According to GGA-PBE, In2GaAlN4 (Pm) (+2% biaxial strain in the (010) plane) has an average volume per atom of 13.8 Å^3/atom.

According to r2SCAN+D3(BJ), SrCa2F6 (I4/mmm) (-2% biaxial strain in the (001) plane) has an average volume per atom of 13.8 Å^3/atom.

According to rigid-ion Morse (force field), cubic cobalt chromite (CoCr₂O₄) (F4̄3m, cubic) (-1.5% biaxial strain in the (111) plane) has an average volume per atom of 10.3 Å^3/atom. As measured, unstrained CoCr2O4 (Fd-3m) has a volume of 10.34 Å³/atom (diffraction).

According to PET-MAD-S 1.6 (machine-learned potential), orthorhombic Rb₂PbO₃ (Cmc2₁, orthorhombic) (-2% biaxial strain in the (001) plane) has an average volume per atom of 19.9 Å^3/atom. Experimentally, unstrained Rb2PbO3 (Cmc21) has a volume of 20.34 Å³/atom (diffraction).

At the GGA-PBEsol level, orthorhombic PZT 50/50 (Pb₂ZrTiO₆) (Amm2, orthorhombic) (at 5 GPa) shows an average volume per atom of 13.0 Å^3/atom.

At the PBEsol+D3 level, rhombohedral zinc metastannate (ZnSnO₃) (R32, rhombohedral) shows an average volume per atom of 11.4 Å^3/atom.

At the rev-vdW-DF2 level, rhombohedral GeSb₂S₂Te₂ (R3m, rhombohedral) shows an average volume per atom of 27.0 Å^3/atom.

According to PBE+D3(BJ), trigonal Re₂S₃Se (P3m1, trigonal) (at 1.5 GPa) has an average volume per atom of 16.9 Å^3/atom.

At the r²SCAN level, rhombohedral InGaN₂ (R3m, rhombohedral) shows an average volume per atom of 13.5 Å^3/atom.

At the PBE+D3(BJ) level, Mo4SSe7 (Pm) (-2.4% uniaxial strain along [100]) shows an average volume per atom of 19.1 Å^3/atom.

According to GGA-PBEsol, Rb2PtI6 (Fm-3m) (-3% biaxial strain in the (001) plane) has an average volume per atom of 37.3 Å^3/atom. In the lab, unstrained Rb2PtI6 (Fm-3m) shows a volume of 39.20 Å³/atom (diffraction).

According to r²SCAN, PtAs2 (Pa-3) has an average volume per atom of 18.1 Å^3/atom. When PtAs2 (Pa-3) is measured, the volume is 17.70 Å³/atom (diffraction).

At the r2SCAN+rVV10 level, B1 lanthanum monosulfide shows an average volume per atom of 25.2 Å^3/atom. In the lab, it shows a volume of 24.24 Å³/atom (diffraction).

At the GGA-PBEsol level, PdPtGeSi (Pm) (+1.5% biaxial strain in the (001) plane) shows an average volume per atom of 15.6 Å^3/atom.

At the GGA-PBEsol level, trigonal FeVAs₂ (P3̄m1, trigonal) shows an average volume per atom of 14.3 Å^3/atom.

At the PET-OMat-S (machine-learned potential) level, tetragonal HfSnO₄ (P4̄m2, tetragonal) shows an average volume per atom of 11.7 Å^3/atom.